DFT results

Compound  Space group  System  Functional  Remark  Result  experiment
HgMg3O4  Pmn2_1, no. 31  (010) surface plane  r2SCAN  -  surface energy 1.0 J/m2  -
Al4W11  P-1, no. 2  (12-1) surface plane  r2SCAN  -  surface energy 2.9 J/m2  -
B-type Dy2O3  -  tellurium in an interstitial position (Te_i)  r2SCAN  with the framework broken  binding energy of one added Te atom -4.58 eV  -
Cu2SeSiTe2  Cmc2_1, no. 36  -  HSE06 with spin-orbit coupling  -  excess of the least direct gap over the band gap by HSE06 with spin-orbit coupling 0.17 eV; narrowing of HSE06's band gap by spin-orbit coupling 0.06 eV  -
Mg3Al2  P4132  -  r2SCAN  -  density 2.15 g/cm³; energy above competing phases -3 meV/atom; cohesive energy 2.49 eV/atom; states at Fermi level 0.33 per eV per atom  -
BaSi  Cmcm, no. 63  -  r2SCAN+rVV10  -  formation energy -0.6 eV/atom  formation enthalpy -100.2 kJ/mol (powder, Knudsen effusion vapour pressures)
Hf3Ru3SnAs2  P-62m  (20-21) surface  r2SCAN  -  work function 4.2 eV  -
Zn8Ti7MoN16  P1  -  r2SCANh  -  formation energy -1.0 eV/atom  -
K8Li8Pb7MnF48  P312  -  PBE0  -  density 3.89 g/cm³; energy above competing phases 2 meV/atom  -
Ho2O3  C2/m, no. 12  -  r2SCAN  4f levels left out  computed band gap 4.7 eV  Ho2O3 (Ia-3): band gap 5.42 eV
IrSnY  Pnma, no. 62  -  r2SCAN  -  magnetic moment 0.0 μB/atom  -
Mn3O7Zn  R-3, no. 148  -  r2SCAN  -  computed band gap 2.0 eV  -
Ba4GeP4  P-43n, no. 218  (110) surface plane  r2SCAN+rVV10  -  surface energy 0.9 J/m2  -
Cu3MnTi8  P4/mmm, no. 123  (001) surface plane  r2SCAN  -  surface energy 1.9 J/m2  -
Ruddlesden-Popper Ca2MnO4  I4_1/acd, no. 142  -  r2SCAN  -  magnetic moment 0.0 μB/atom  -
InNaTe2  Ibam, no. 72  spin-restricted  r2SCAN  -  computed band gap 1.1 eV  -
YPdAg  Pnma  (210) surface, slab: large  RPBE  -  adsorption energy of H by RPBE -0.33 eV; adsorption energy of S by RPBE -2.002 eV; adsorption energy of H less that of S by RPBE 1.67 eV  -
cubic perovskite BaO3Si  -  -  r2SCAN+rVV10  -  bulk modulus 211 GPa  -
Cu7Pd  Cmmm, no. 65  -  r2SCAN  -  bulk modulus 167 GPa  -
AsCuGeTe  R3m, no. 160  -  HSE06+D3  -  density 5.99 g/cm³; energy above competing phases 70 meV/atom  -
CdF48P16Pd3  F-43m, no. 216  -  r2SCAN+rVV10  -  volume 16 Å³/atom  -
chalcopyrite AgInTe2  -  -  r2SCAN+rVV10  -  density 5.93 g/cm³; energy above competing phases -20 meV/atom; cohesive energy 3.03 eV/atom  density 6.12 g/cm³ (chalcopyrite, X-ray), cohesive energy 2.68 eV per atom (mass spectrometry)
CdI2-type O2Pt  -  -  HSE06  -  computed least direct gap 3.51 eV  -
Al15BC8S8  C2, no. 5  -  r2SCANh  -  volume 15 Å³/atom  -
C5HfTa4  I4/m, no. 87  (310) surface plane  r2SCAN  -  work function 3.4 eV  -
NiZr(BO3)2  R-3  (01-12) surface, against: GaAs  band alignment (HSE06, as a correction to r2SCAN+U)  about 1.9 eV less on a face of like energy  barrier for holes from GaAs by HSE06 3.48 eV  -
O6Sr3W  R-3, no. 148  temperature: 900, phases: crystal  r2SCAN+rVV10  -  volume of the crystal at 900 K, by ab initio dynamics 16.23 Å³ per atom  -
Pt9SbZn2  P4/mmm, no. 123  (001) surface plane  RPBE  on (001), nearest to Pt  barrier to splitting gaseous H2 in RPBE 0.09 eV; transition-state energy for splitting H2 in RPBE 0.09 eV  -
Hf4Ru5Ta  P4/mmm, no. 123  -  r2SCAN  -  shear modulus 99 GPa; Young's modulus 259 GPa  -
Mo3Ta  Fm-3m, no. 225  -  r2SCAN  -  computed band gap 0.0 eV  -
wurtz-stannite Ag2GeHgS4  Pmn2_1, no. 31  (010) surface plane  r2SCAN  -  ionization potential 5.6 eV  -
Al7CoO32Ru8  P-1, no. 2  -  r2SCAN  -  formation energy -1.9 eV/atom  -